Calculated properties

With PBE0, we obtain for BeCd2O3 (Imm2) a theoretical smallest direct gap of 2.589 eV. With PBEsol, we obtain for CuMg2Ta (I4/mmm) a volume of 16.9 Å³/atom. Calculations on I6MgPb2 (C2/m) (+3% uniaxial deformation along [010]) with r2SCAN+D3(BJ) yield a longest distance from Mg to its first shell of neighbours of 3.035 Å and a mean transverse strain of -0.861 %. Calculations on CoGe2Pt7 (Cm) with r2SCAN+rVV10 yield a magnetic moment of 0.24 μB/atom. Calculations on ScPtZn (I4mm) with PET-OMat-S (machine-learned potential) yield a bulk modulus of 116 GPa. With HSE06, we obtain for SrCaPd2O6 (Amm2) a theoretical smallest direct gap of 2.358 eV. With PET-MAD-S 1.6+D3(BJ) (machine-learned potential), we obtain for ordered BiSbS1.5Te1.5 (R-3m) (+6.75% shear deformation between [1-100] and [0001]) (remark: without LO-TO splitting) a highest zone-center phonon of 248 cm-1. With MACE-MPA-0 (machine-learned potential), we obtain for Al2BNP2 (Cm) an elastic Debye temperature of 588.8 K. With HSE06, we obtain for C54 TiGe2 (Fddd) (+2% biaxial strain in the (100) plane, other dimensions held) a density of states within about 0.2 eV of the Fermi level of 0.296 states/eV per atom, an energy relative to the unstrained cell of 12.95 meV/atom and a mean in-plane stress, positive in tension of 6.175 GPa. Calculations on As2CoPd2Rh (P-4m2) with PBEsol+DMFT yield a largest lasting moment of a d shell in the paramagnet of 0.057 μB, a largest instantaneous moment of a d shell of 1.415 μB and a mass enhancement of the quasiparticles of 1.170. With rVV10, we obtain for CaAgSeI (R-3m) an electron effective mass of 0.27 m_e. With r2SCAN+rVV10, we obtain for GePbSe2Sn2Te2 (Pm) a hole mass (harmonic mean over directions) of 0.379 m_e and a highest zone-centre vibration of the computed cell of 194.0 cm⁻¹. With r2SCAN, we obtain for RbCsY2Se4 (P-6m2) a theoretical smallest direct gap of 3.069 eV. Measurements on LaMnSi2 (Cmcm) find a saturation moment per atom of 0.45 μB (powder, 4.2 K, magnetisation extrapolated to infinite field). With r2SCAN, we obtain for LaMnSi2 (Cmcm) a magnetic moment of 0.89 μB/atom. With AM05, we obtain for AsNiSc (F-43m) a formation energy of -1.02 eV/atom. Calculations on A15 Cr3Pt (external pressure of 1.5 GPa) with r2SCAN+SOC yield a theoretical band gap of 0.00 eV. With DD-r2SCANH, we obtain for RbMgTeI (P3m1) a theoretical band gap of 4.24 eV. Calculations on AuCdRhY (Pmmm) with rev-vdW-DF2 yield a theoretical band gap of 0.00 eV. With r2SCAN, we obtain for AlGaTiV (Pmmm) a volume of 14.7 Å³/atom. With r2SCAN+D3(BJ), we obtain for As4CdGaInSn (I-4) (remark: doubtful: it includes the strain energy of another functional's geometry) an energy of mixing from CdIn2SnAs4 and CdGa2SnAs4 in the I-42m structure of -2.700 meV/atom. Calculations on AlCuTa (Imma) with SOGGA yield a formation energy of -0.28 eV/atom. With mBEEF, we obtain for AgCsTe2Zn (I-4m2) a formation energy of -0.66 eV/atom. Calculations on Ti2S2SeTe (P3m1) (on the lattice of Zr2S2SeTe) with rVV10 yield a lowest optical phonon at the zone centre (negative if imaginary) of -111.0 cm⁻¹. Calculations on Al4As2NSb (I-42m) (external pressure of 0.5 GPa) with r2SCAN yield a lowest optical phonon at the zone centre (negative if imaginary) of 108.5 cm⁻¹. With PBEsol, we obtain for CsH4PdRb (Pmmm) a shear modulus (Hill average) of 8.13 GPa, a Young's modulus (Hill average) of 20.48 GPa, a Poisson's ratio (Hill average) of 0.260, a longitudinal speed of sound in a polycrystal of 2.644 km/s and a transverse speed of sound in a polycrystal of 1.505 km/s. With r2SCAN, we obtain for C3In4 (R-3m) (remark: without LO-TO splitting) a highest zone-center phonon of 543 cm-1. With PET-OMAD-S (machine-learned potential), we obtain for ordered InAs0.4Sb0.6 (R3m) an elastic constant C44 of 18.77 GPa, a Poisson's ratio (Hill average) of 0.299, a Vickers hardness (empirical estimate) of 3.189 GPa, a longitudinal speed of sound in a polycrystal of 3.609 km/s, a transverse speed of sound in a polycrystal of 1.934 km/s and an elastic Debye temperature of 202.5 K. With PBEsol, we obtain for CsInS2 (I-4m2) (remark: without LO-TO splitting) a highest zone-center phonon of 285 cm-1. With LDA (VWN), we obtain for GaH5K2 (P4/mmm) an electron effective mass of 0.39 m_e. Calculations on InMg2Pd (P4/mmm) with PET-OMat-S (machine-learned potential) (remark: without LO-TO splitting) yield a highest zone-center phonon of 281 cm-1. Calculations on ordered Ba0.5Ca0.5LiP (P-3m1) with PBEsol yield an elastic constant C13 of 28.68 GPa, an elastic constant C33 of 73.35 GPa, an elastic constant C44 of 37.84 GPa, a Poisson's ratio (Hill average) of 0.204, a longitudinal speed of sound in a polycrystal of 5.398 km/s and a transverse speed of sound in a polycrystal of 3.293 km/s. With r2SCAN, we obtain for Mg2S4Si (Fd-3m) a volume of 18.8 Å³/atom.